{"formula": "Hf4Nb4Mo", "sg": "I4/mmm, #139", "case": "using the Ta4Nb4Mo cell parameters", "xc": "PBEsol", "density of states within about 0.2 eV of the Fermi energy [states/eV per atom]": 1.379}
{"formula": "Ag3AsO4", "sg": "R3c", "case": "-1% uniaxial strain along [11-20]", "observed": "unstrained Ag3AsO4 (P-43n): band gap = 1.6 eV (powder)", "xc": "GW (G0W0@HSE06)", "calculated E_g [eV]": 1.78}
{"formula": "InN", "sg": "P42/mnm, #136", "xc": "r2SCAN", "Hill-averaged shear modulus G_H [GPa]": 47.45, "Young's modulus (Voigt–Reuss–Hill average) [GPa]": 126.9, "single-crystal elastic constant C11 [GPa]": 166.0, "single-crystal elastic constant C12 [GPa]": 98.76, "single-crystal elastic constant C13 [GPa]": 104.0}
{"formula": "Ta2Ti5", "sg": "C2/m, #12", "xc": "r2SCAN", "density of states within about 0.2 eV of the Fermi energy [states/eV per atom]": 1.783}
{"formula": "CaCo3V4O12", "sg": "Im-3, #204", "xc": "BEEF-vdW", "magnetization M [μ_B/atom]": 0.42}
{"formula": "TiNi2Ga", "sg": "P4/mmm, #123", "case": "+1.6% isotropic strain within the (001) plane", "xc": "r2SCAN", "a-axis lattice constant [Å]": 3.070, "c-axis length [Å]": 5.486, "D_calc [g/cm³]": 7.546, "mean nearest-neighbour (NN) spacing [Å]": 2.562, "minimum first-shell distance around Ni [Å]": 2.555, "distance from nickel to the furthest atom in its first coordination sphere [Å]": 3.070}
{"formula": "C4Se6", "sg": "P21/c, #14", "xc": "HSE06+D3(BJ)", "calculated E_g [eV]": 1.82}
{"formula": "Al6GaP4As3", "sg": "R3m, #160", "case": "+1.6% isotropic strain within the (0001) plane", "xc": "r2SCAN+D3(BJ)", "effective mass of electrons [m₀]": 0.35}